Computed values

LDA run on Y2Pt4ZnPb3 (P-4m2) finished: ΔHf = -0.48 eV/atom
PBEsol run on SnGeSeTe (R3m), (10-10) biaxial strain, ε = +1% finished: mean atomic volume = 26.7 Å³ per atom
r2SCAN run on TaPtS4 (P2/m), at 2 GPa finished: theoretical VBM–CBM gap = 0.00 eV
HSE06+D3(BJ) run on TaS2 (tantalum disulfide) (Fmm2) finished: mean density of states in a window of roughly ±0.2 eV centred on EF = 0.584 states/eV per atom, ⟨vF⟩ = 3.516 10⁵ m/s
SCAN+rVV10 run on MnFeB8 (P2/m) finished: magnetic moment = 0.05 Bohr magnetons per atom
SOGGA11 run on Ir8Ni3 (C2/m), at p = 7.5 GPa finished: theoretical VBM–CBM gap = 0.00 eV
vdW-DF2 run on KPH (P1), ε_[100] = -1.5%, uniaxial (remark: doubtful) finished: directionally averaged hole effective mass (harmonic mean) = 1.668 m₀
LDA run on LaPt2Zn2 (I4/mmm) finished: mean density of states in a window of roughly ±0.2 eV centred on EF = 0.447 states/eV per atom
PBEsol run on TiMnPtAl (F-43m) (remark: doubtful: the gap is so narrow that the bands may be inverted) finished: directionally averaged hole effective mass (harmonic mean) = 0.289 m₀
r2SCAN run on WO3 (tungsten(VI) oxide) (P-421m), ε_[001] = -0.8%, uniaxial finished: average transverse strain = 0.283 %
PET-OMat-S+D3(BJ) (machine-learned potential) run on KTlCdHfS4 (I222) finished: ΔHf = -1.11 eV/atom
AM05 run on La3V2N6 (I4/mmm) (remark: doubtful: it includes the strain energy of another functional's geometry) finished: ΔHf = -1.57 eV/atom
M08-HX run on Mg2SbAs3 (Cmc21), at 1.5 GPa finished: theoretical lowest direct bandgap = 3.595 eV
mBEEF run on UPt2Si2 (I4/mmm) finished: magnetic moment = 0.00 Bohr magnetons per atom
SevenNet-0 (machine-learned potential) run on In3Al2P4As (R3m) finished: modulus of rigidity (Hill average) = 24.66 GPa, VRH-averaged elastic modulus E = 65.11 GPa, C11 = 102.3 GPa, C12 = 45.64 GPa, C13 = 38.30 GPa, C33 = 95.37 GPa
HSE06 run on PdCo3GeSi3 (R3), at p = 5 GPa finished: theoretical VBM–CBM gap = 0.00 eV
LDA run on MgTiN2 (I-42d) finished: ΔHf = -1.52 eV/atom
r²SCAN+D4 run on SbCl5 (antimony pentachloride) (P21/c), at p = 3 GPa finished: mean atomic volume = 23.6 Å³ per atom; vs experiment: SbCl5 (P21/c) at ambient pressure: volume = 27.27 Å³/atom (diffraction)
HISS run on Ir2Co3PtAl2 (Pmmm), -0.5% biaxial strain in the (001) plane finished: theoretical VBM–CBM gap = 0.00 eV
PBEsol run on IrGa2O6 (Pnnm), ε_[100] = -1%, uniaxial finished: mean density of states in a window of roughly ±0.4 eV centred on EF = 0.490 states/eV per atom, energy relative to the unstrained structure = 0.383 meV per atom, uniaxial stress (tension positive) = -0.819 GPa
MACE-MPA-0 (machine-learned potential) run on Y6FeO12 (R-3) finished: min. optical phonon freq. at Γ (imag. as negative) = 112.2 cm^-1
PBEsol run on TiMnV4Mo2 (Pmmn), (001) biaxial strain, ε = -0.8% finished: mean atomic volume = 13.5 Å³ per atom
PET-OMAD-S (machine-learned potential) run on Pb3CdSe4 (R-3m) finished: C44 = 30.22 GPa, Poisson's ratio (Voigt–Reuss–Hill average) = 0.330, polycrystalline P-wave velocity = 3.126 km/s, aggregate shear-wave velocity VS = 1.574 km/s, ΘD (elastic) = 175.7 K
evGW0@r²SCAN run on Ga4AlInN6 (Cmmm), ε_[001] = -1.6%, uniaxial finished: theoretical lowest direct bandgap = 2.353 eV
SOGGA run on HfZrMoN2 (Cm) finished: theoretical VBM–CBM gap = 0.00 eV
PET-OMat-S (machine-learned potential) run on K2ZnSe2 (Ibam) finished: mean atomic volume = 30.6 Å³ per atom
vdW-DF3-opt1 run on NbInF3 (Pm-3m) (remark: without LO-TO splitting) finished: highest optical phonon frequency at Γ = 425 cm^-1
r²SCAN+rVV10 run on NbCoCu4 (F-43m), on the lattice of NbIrCu4 finished: mean density of states in a window of roughly ±0.2 eV centred on EF = 0.589 states/eV per atom, spin polarization around the Fermi energy = 0.56 %, largest single-site spin moment (m_max) = 1.703 Bohr magnetons
GLLB-SC run on InGaP2 (P3m1), (0001) biaxial strain, ε = +3% finished: theoretical VBM–CBM gap = 0.76 eV; vs experiment: unstrained Ga0.5In0.5P (alloy, F-43m): band gap = 1.9 eV (298 K, direct, random alloy (disordered Ga/In))
HSE06+D3(BJ) run on CI3F3Ge (C2/m), at the lattice parameters of CI3F3Si finished: theoretical lowest direct bandgap = 2.769 eV
r²SCAN+rVV10 run on FeS6F2 (P-1), no spin finished: theoretical VBM–CBM gap = 0.95 eV
MS2 run on Ti3Pd5 (P4/mmm) finished: theoretical VBM–CBM gap = 0.00 eV